First-principles data

tetragonal LaCoGe2Si (I4mm, tetragonal); DFT-r2SCAN; mass density 6.862 g/cm3; mean nearest-neighbor separation 2.459 Å; lattice parameter a 4.306 Å; length of lattice vector c 9.688 Å; mean nearest-neighbour (NN) distance of cobalt for a coordination number of 5 2.339 Å
orthorhombic ordered BaAg2ZnSi0.5Ge0.5 (Pmm2, orthorhombic), 1 + 1 superlattice; optB86b-vdW (remark: doubtful: it includes the strain energy of another functional's geometry); enthalpy of formation -0.23 eV per atom
CsKAgF5 (Pmmm), 1 + 1 superlattice; DFT-PBEsol; mean density of states in a window of roughly ±0.4 eV centred on E_F 0.434 states/eV per atom
MnCo3 (P4/mmm); DFT (LDA); net magnetization 1.89 μB per atom [experiment: Co0.75Mn0.25 (alloy, Fm-3m): saturation moment per atom = 0.5 μB (magnetisation)]
orthorhombic magnesium metastannate (Cmcm, orthorhombic); DFT-PBEsol; cell volume per atom 10.9 Å³/atom
cubic Ni3Bi (Pm-3m, cubic); HISS; theoretical bandgap energy 0.00 eV
tetragonal CoIn2 (P4/mmm, tetragonal); SevenNet-0 (machine-learned potential); G_VRH 23.11 GPa; modulus of elasticity (Hill average) 64.14 GPa; C11 123.8 GPa; C12 67.28 GPa; C13 78.37 GPa; C33 176.5 GPa
triclinic ordered ZnSi0.5Ge0.5PSb (P1, triclinic), 1 + 1 superlattice; DFT (LDA) (remark: doubtful: it includes the strain energy of another functional's geometry); enthalpy of formation -0.07 eV per atom